[SG4] hexagonal LiSrP in P-6m2, biaxial ε_∥ = +1.2%, (11-20) plane: mean atomic volume = 22.3 A^3/atom
[optB88-vdW] W2Ru3Al in P4/mmm, on the lattice of Ti2Ru3Al: density of states N(E) averaged over approximately E_F ± 0.2 eV = 1.055 states/eV per atom
[DFT-HSE06] trigonal Zr4Si2CN in P-3m1: lowest zone-center optical phonon frequency (negative if imaginary) = 88.34 cm⁻¹
[DFT (LDA)] cubic MoNi3 in Pm-3n: mean atomic volume = 11.3 A^3/atom; vs lab value: MoNi3 (Pmmn): volume 11.90 Å³/atom (diffraction)
[DFT-PBEsol] tetragonal ScPt2Sn in P4/mmm (remark: without LO-TO splitting): highest phonon wavenumber at q = 0 (without LO–TO splitting) = 222 cm⁻¹
[DFT-PBEsol] monoclinic PdCu2 in C2/m, P = 8 GPa: mean atomic volume = 12.0 A^3/atom
[DFT-r2SCAN] tetragonal Mg2V2Zr in I4/mmm (remark: not the ground state; doubtful): density of states N(E) averaged over approximately E_F ± 0.2 eV = 0.951 states/eV per atom
[LAK] orthorhombic NaLi2Se9 in Imm2 (remark: doubtful: it includes the strain energy of another functional's geometry): formation energy = -0.41 eV atom⁻¹
[PET-MAD-S 1.6 (machine-learned potential)] BaSrAg2P2 in P-3m1, -1.2% biaxial strain in the (0001) plane (remark: without LO-TO splitting): highest phonon wavenumber at q = 0 (without LO–TO splitting) = 237 cm⁻¹
[HSEsol] MgPd2Ag3 in P6/mmm: second-order elastic constant C33 = 209.2 GPa, second-order elastic constant C44 = 38.40 GPa, VRH Poisson's ratio = 0.340, longitudinal acoustic velocity (polycrystalline average) = 4.278 km/s, v_t (polycrystal) = 2.108 km/s, Debye temperature derived from elastic moduli = 267.8 K
[DFT-r2SCAN] monoclinic ordered In0.5Al0.25Ga0.25S in C2 (remark: doubtful: this method may have relaxed the cell to another structure than the given one): mean atomic volume = 26.6 A^3/atom
[rVV10+SOC] trigonal ordered TiS0.5Se0.5Te in P3m1: density of states N(E) averaged over approximately E_F ± 0.2 eV = 0.497 states/eV per atom